First-principles data

| Formula | Symmetry | Case | Functional | Remark | Result | experiment |
|---|---|---|---|---|---|---|
| TiSnSe4(110) surface | Imma | 10.4 Å slab | PBE | doubtful: it includes the strain energy of another functional's geometry | surface energy 0.17 J/m2 | - |
| Ac | Fm-3m | - | r2SCAN | - | density of states within about 0.4 eV of the Fermi level 1.599 states/eV per atom; elastic constant C11 31.32 GPa; elastic constant C44 16.66 GPa | - |
| ScAg2Al(110) surface | Fm-3m | 4.6 Å slab | PBEsol | - | work function 3.99 eV | - |
| AgGaNBr(11-20) surface | R3m | 6.7 Å slab | PBEsol | - | ionization energy 5.77 eV | - |
| SmY | P-6m2 | - | PBEsol | - | largest spin moment on one atom 6.008 μB | - |
| MgCuCr4Se8 | F-43m | - | PET-OMat-S (machine-learned potential) | - | transverse speed of sound in a polycrystal 2.214 km/s; elastic Debye temperature 267.2 K | - |
| Na2CuInP2 | - | film, in (001) orientation,, slab thickness of about 7 Å | PBE | - | electron affinity 2.11 eV | - |
| NiBi2(001) surface | C2/m | 10.9 Å slab | PBE | - | surface energy 0.24 J/m2 | - |
| face-centered cubic Ru(110) surface | - | 5.4 Å slab | EAM (force field) | - | surface energy 2.91 J/m2 | - |
| ScAl2P3 | P-6m2 | (11-20) surface, 3.6 Å film | PBEsol | - | ionization energy 4.96 eV | - |
| HfNbAlC | P-6m2 | Zr-for-Nb substitution (ZrNb) (site 1 of 2), Zr doping level: 8.33% | r2SCAN | - | density of states within about 0.4 eV of the Fermi level 0.297 states/eV per atom | - |
| In3Se2S | Cm | free-standing 2D crystal, number of layers: 1 | PBEsol+D3 | - | electron affinity 4.21 eV | - |
| chalcopyrite AgGaTe2 | - | - | PBEsol | - | volume 29.9 Å³/atom | volume = 29.51 Å³/atom (diffraction) |
| TaNbGa6 | P4/mmm | Zn-for-Ga substitution (ZnGa) (next to 8 Ga and 4 Ta), sublattice concentration 1/24 | PET-MAD-S 1.6 (machine-learned potential) | - | substitution energy 0.00 eV | - |
| In2GaPAs2 | Imm2 | Cd-for-In substitution (CdIn) (next to 4 As), sublattice concentration 1/10 | PBEsol | doubtful: it includes the strain energy of another functional's geometry | substitution energy 0.78 eV | - |
| HgP4(010) surface | P2_1/c | 7.8 Å slab | PBE0@PBE | - | electron affinity 3.90 eV | - |
| HfTiC(11-20) surface | R3m | 6.3 Å slab | PBEsol | - | mean distance to the nearest neighbour 2.080 Å; distance between the film's outermost nuclei 4.753 Å; shortest distance between two atoms 2.002 Å | - |
| Sn2Se3S | - | V substituting for Sn (next to 6 Se) in a sheet, 1 in 12 | r2SCAN | - | work function 6.35 eV | - |
| PtF4(110) surface | Fdd2 | 6.8 Å slab | AM05 | doubtful: the gap is so narrow that the bands may be crossed or inverted | calculated band gap 0.05 eV | - |
| Hf3Zr2TiC3N3 | P31m | - | SCAN | - | density of states within about 0.4 eV of the Fermi level 0.300 states/eV per atom | - |
| diamond cubic Si(110) surface | - | 9.7 Å layer with hydrogen surface passivation | HSE06 | - | ionization energy 5.13 eV | - |
| 3C-SiC | F-43m | B-for-C substitution (BC), sublattice concentration 1/16 | MACE-MPA-0+D3(BJ) (machine-learned potential) | - | substitution energy 1.77 eV | - |
| GeSi3O8 | Immm | (010) surface, 9.0 Å film | LAK | doubtful: it includes the strain energy of another functional's geometry | surface energy 1.41 J/m2 | - |
| Y2CoAgSb2 | R3m | - | PBEsol | - | lattice constant a 4.551 Å; lattice constant c 22.31 Å | - |
| BiTeCl | P63mc | sheet, 2 layers | SevenNet-l3i5+D3(BJ) (machine-learned potential) | - | cleavage energy 0.28 J/m2 | - |
| Ba2SrSnHf4O12 | I4/mmm | - | r2SCAN | - | mean electron effective mass 0.95 m_e | - |
| RuCoGeSi | - | film, in (100) orientation,, slab thickness of about 14 Å, indexed in the ordered cell, Ge atoms nearest the surface replaced with Pb | r2SCAN | - | density of states within about 0.2 eV of the Fermi level 0.469 states/eV per atom; spin polarisation near the Fermi level -5.30 %; largest spin moment on one atom 1.005 μB | - |
| kyanite (Al2SiO5) | - | neutral vacancy on the O sublattice (VO) (site 5 of 10), pure-element reservoirs, 32-atom supercell | MACE-MPA-0 (machine-learned potential) | - | formation energy 7.40 eV | - |
| Ga2NP | P3m1 | S-for-P substitution (SP), 25% S doping, -4.5% biaxial strain in the (0001) plane | LDA | - | density of states within about 0.4 eV of the Fermi level 0.150 states/eV per atom | - |
| TaC(10-10) surface | P6_3mc | 14.7 Å slab | PBEsol | - | mean distance to the nearest neighbour 2.044 Å; distance between the film's outermost nuclei 13.70 Å; shortest distance between two atoms 1.965 Å | - |
| TiW7 | P2/m | neutral vacancy on the W sublattice (VW) (site 3 of 4), 32-site supercell | PBE | - | density of states within about 0.4 eV of the Fermi level 0.656 states/eV per atom | - |
| InS | - | sheet | PBEsol | - | highest zone-centre vibration of the computed cell 313.7 cm⁻¹ | - |